DFT results

According to DFT-LDA, an arsenic dopant on an oxygen site (site 1 of 2) in ramsdellite-type titanium dioxide (1 in every 16 substituted) (remark: doubtful: the moment doesn't fit the electron count, so bands are partly filled on this k-mesh) has a total magnetization of the cell of 0.783 μ_B and a maximum atom-resolved spin moment of 0.504 μ_B.
According to r2SCAN meta-GGA, a nitrogen dopant on an oxygen site (site 4 of 5) in HfO₁₀Y₄Zr (P1̄) (1 in every 20 substituted) has a calculated largest spacing between adjacent energy levels near the Fermi level of 2.615 eV and a calculated energy gap between occupied and unoccupied states of 1.614 eV.
According to HSE06 hybrid DFT, a cadmium dopant on an indium site in CuIn₂LiSe₄ (I4̄2m) (1 in every 8 substituted) has a calculated largest spacing between adjacent energy levels near the Fermi level of 1.363 eV and a calculated energy gap between occupied and unoccupied states of 0.000 eV. As measured, undoped CuIn2LiSe4 (alloy, I-42d) has a band gap of 1.5 eV.
According to GGA-PBEsol, an As₄Ga₅N(100) slab (Imm2) (film thickness 3.8 Å) has an E_surf of 0.49 J/m^2.
According to DFT-LDA, a thin (0001)-oriented layer of In₃Pt₂ (thickness: approx. 11 Å) has a WF of 4.30 eV.
At the PBE0 level, a neutral strontium vacancy (8-fold site) in AsSr₂ (I4/mmm) (supercell size: 30 atoms) (remark: doubtful: the moment doesn't fit the electron count, so bands are partly filled on this k-mesh) shows a calculated energy gap between occupied and unoccupied states of 0.000 eV, a total magnetization of the cell of 1.5 μ_B and a maximum atom-resolved spin moment of 0.055 μ_B.
At the WC level, NbW₂ (Fd3̄m) shows a mean density of states in a window of roughly ±0.4 eV centred on EF of 1.017 states/eV per atom.
According to r2SCAN meta-GGA, a germanium dopant on a bismuth site in BiFSrZn (P4/nmm) (1 in every 8 substituted) has a substitutional energy of 0.05 eV.